With optB86b-vdW, we obtain for the (100) surface of rutile TiO2 in P42/mnm (6.9 Å film) a CBM depth below vacuum of 5.83 eV. In experiments on TiO2 (rutile, P42/mnm), the electron affinity is 4 eV. Calculations on the (100) surface of SnSi2Ge3 in I-4m2 (8.1 Å film, hydrogen-capped) with HSE06@PBE yield a CBM depth below vacuum of 3.18 eV. Calculations on the (11-20) surface of Hg2SSe in P3m1 (8.5 Å film) with PBEsol yield a CBM depth below vacuum of 4.70 eV. With LDA, we obtain for a sheet of Hf3Se5S (remark: doubtful) a CBM depth below vacuum of 5.87 eV. Calculations on a two-dimensional structure of ZrGeTe4 in Cmc2_1 (2-layer) with PBE+D3(BJ) yield a CBM depth below vacuum of 4.16 eV. Calculations on a two-dimensional structure of Pt4O4SeS3 in P3m1 (1-layer) with PBE (remark: doubtful) yield a CBM depth below vacuum of 4.20 eV. With PBE+D3(BJ), we obtain for the (1 1 0) surface of Nowotny–Juza lithium zinc nitride (8.6 Å slab) a CBM depth below vacuum of 3.19 eV. Calculations on the (11-20) surface of AlGa2As2Sb in P3m1 (4.2 Å slab) with PBE+D3(BJ) yield a CBM depth below vacuum of 3.76 eV. With r2SCAN, we obtain for the (11-20) surface of alpha-alane (aluminum trihydride) (11.0 Å slab) a CBM depth below vacuum of 4.28 eV. With PBE+D3(BJ), we obtain for a two-dimensional structure of rhombohedral dibismuth triselenide (2-layer) a CBM depth below vacuum of 5.06 eV. With PBE, we obtain for the (0 1 0) surface of ordered Si0.75Ge0.25 in Imm2 (19.3-Å-thick slab passivated with hydrogen) a CBM depth below vacuum of 3.97 eV. Calculations on a two-dimensional structure of CuAgF4 in P2_1/c (1-layer) with PBE+D3(BJ) yield a CBM depth below vacuum of 7.28 eV. Calculations on the (11-20) surface of Na3Cl2Br in P-6m2 (6.0 Å slab) with PBE+D3(BJ) yield a CBM depth below vacuum of 2.24 eV. Calculations on the (1 1 0) surface of SnZrS4 in Imma (10.2 Å slab) with PBEsol yield a CBM depth below vacuum of 4.88 eV. With r²SCAN+rVV10, we obtain for a two-dimensional structure of 3R-indium(II) selenide (1-layer) a CBM depth below vacuum of 4.26 eV. Measurements on InSe (layered, R3m) find an electron affinity of 4.45 eV (few layers). Calculations on the (1 1 0) surface of zinc-blende cadmium(II) telluride (11.7 Å slab) with PBE yield a CBM depth below vacuum of 4.03 eV. Experiment gives CdTe (F-43m) an electron affinity of 4.28 eV (p-type). Calculations on the (0 1 0) surface of ordered In0.25Ga0.5Al0.25P in Cm (5.9 Å slab) with PBEsol yield a CBM depth below vacuum of 4.54 eV. Calculations on a (100)-oriented slab of ordered Hf0.5Ti0.5O2 (thickness ~8 Å, Se replacing the outermost O atoms) with PBEsol yield a CBM depth below vacuum of 4.43 eV. Calculations on a two-dimensional structure of Pb3SnO4 in I4mm (2-layer) with HSE03 (remark: doubtful) yield a CBM depth below vacuum of 3.10 eV. Calculations on the (1 0 0) surface of AlGaBiInSb4 in I-4 (15.9 Å slab) with r2SCAN (remark: doubtful: the cell's symmetry or starting geometry may have kept it from a lower structure) yield a CBM depth below vacuum of 4.60 eV. Calculations on a two-dimensional structure of CdCl2 (cadmium dichloride) in R-3m (5-layer) with r2SCAN yield a CBM depth below vacuum of 4.06 eV. Calculations on the (0 1 0) surface of ordered NbAs0.5P0.5 in Imm2 (3.4 Å slab) with LDA yield a CBM depth below vacuum of 5.06 eV. With r2SCAN, we obtain for the (11-20) surface of ScLiS2 in P-6m2 (8.7 Å slab) a CBM depth below vacuum of 3.37 eV. Calculations on the neutral point defect V_S (site 2 of 4) in a sheet of Mo3S4Se2 (27 atoms/cell) with LDA yield a CBM depth below vacuum of 4.69 eV. With PBEsol, we obtain for the (10-10) surface of wurtzite mercury(II) telluride in P6_3mc (12.0 Å slab) a CBM depth below vacuum of 4.46 eV. As measured, HgTe (F-43m) has an electron affinity of 5.5 eV. With r2SCAN, we obtain for a sheet of SnGeO4 a CBM depth below vacuum of 5.30 eV. Calculations on the (1 1 0) surface of NaCl-type strontium monotelluride (11.9 Å slab) with SCAN yield a CBM depth below vacuum of 2.42 eV. As measured, SrTe (Fm-3m) has an electron affinity of 2.4 eV (temperature dependence of conductivity and thermionic emission). With r²SCAN+rVV10, we obtain for a sheet of PbBr2 in P3m1 (1 layer) a CBM depth below vacuum of 4.06 eV. Calculations on a two-dimensional structure of GaIn2Al3Se6 with PBE+D3(BJ) (remark: doubtful) yield a CBM depth below vacuum of 3.44 eV. Calculations on the (0001) surface of beta-trisilicon tetranitride (4.4 Å slab) with rVV10 yield a CBM depth below vacuum of 4.70 eV. Experimentally, Si3N4 (amorphous) has an electron affinity of 2.1 eV. With revPBE, we obtain for the (11-20) surface of ordered GaP0.5As0.5 in P3m1 (5.9 Å slab) a CBM depth below vacuum of 4.34 eV. Calculations on a sheet of InGa3Se2S2 in Pm (2 layers) with HSE06@PBE yield a CBM depth below vacuum of 3.79 eV.